First-principles data

## NbSi2C3 (space group P3m1)
GGA-PBEsol results
C33: 424.3 GPa
C44: 3.01 GPa

## NaCdGa2 (space group Fm-3m)
GGA-PBE results
ρ_calc: 5.368 g/cm³
average nearest-neighbor distance: 3.022 Å
lattice constant a: 6.980 Å
Cd–neighbour distance averaged over the 8 closest atoms: 3.022 Å
Ga–neighbour distance averaged over the 8 closest atoms: 3.022 Å

## orthorhombic KO4Cl, (001) slab, 3.7 Å slab
PBE+D3 results
remark: doubtful: it includes the strain energy of another functional's geometry
surface energy γ: 0.23 J/m²

## Bi2Sb2Se3Te3 (space group Cm)
vdW-DF-C09 results
remark: doubtful: it includes the strain energy of another functional's geometry
ΔH_f: -0.24 eV per atom

## Cr (space group Im-3m), (111) slab, 5.7 Å slab
PET-OMat-S (machine-learned potential) results
surface energy γ: 3.57 J/m²
measured: Cr (bcc, Im-3m): mean surface energy = 2.2 J/m²

## WMoS2Se2 (space group P-6m2), neutral Se-on-Mo antisite defect, 24-atom simulation cell
rev-vdW-DF2 results
mean outward displacement of first-shell atoms from the defect site: 0.150 Å
maximum displacement of a host atom from its unrelaxed position: 0.229 Å

## AlGaAs2 (space group Cm), (010) slab, 6.0 Å slab
rSCAN results
ionisation energy: 5.68 eV

## β-Ga2O3 (space group C2/m), (100) slab, 11.9 Å slab
HSE06@PBE results
theoretical band-gap energy: 3.94 eV
measured: bulk Ga2O3 (β, C2/m): optical gap = 4.7 eV (single crystal, (100) face, UV transmission)

## Al2AsBi (space group R3m), (11-20) slab, 8.5 Å slab
GGA-PBEsol results
average nearest-neighbor distance: 2.528 Å
slab thickness between the outermost nuclei: 7.556 Å
minimum nearest-neighbour distance: 2.451 Å

## KAuCl4 (space group P2_1/c)
PET-OMat-S (machine-learned potential) results
ΔH_f: -1.13 eV per atom
measured: formation enthalpy = -609 kJ/mol (isoperibol solution calorimetry)

## TiPdCdZn (space group Pmm2)
GGA-PBEsol results
ΔH_f: -0.22 eV per atom

## In3Ga2P5 (space group I-4m2), (100) surface, 8.2 Å film
GGA-PBE results
surface energy γ: 0.61 J/m²

## SnSiC2 (space group P3m1), Bi dopant on a Sn site (site 3 of 3), doped with 16.7% bismuth
PW91 results
net μ_spin per cell: 1 Bohr magnetons
highest spin moment of any atom: 0.612 Bohr magnetons

## Cd4TeSe3 (space group P-43m)
HSE results
remark: doubtful: it includes the strain energy of another functional's geometry
mixing enthalpy with respect to F-43m CdTe and F-43m CdSe: 11.92 meV/atom

## Sc2AlInSi4O14 (space group C2)
GGA-PBE results
direction-averaged hole mass m_h (harmonic mean): 2.646 m₀

## theta-Al2O3 (space group C2/m), (100) surface, 17.2 Å film
HSE06@PBE results
theoretical E_g^dir: 6.336 eV
measured: bulk Al2O3 (sapphire, R-3c): band gap = 8.86 eV (perpendicular orientation)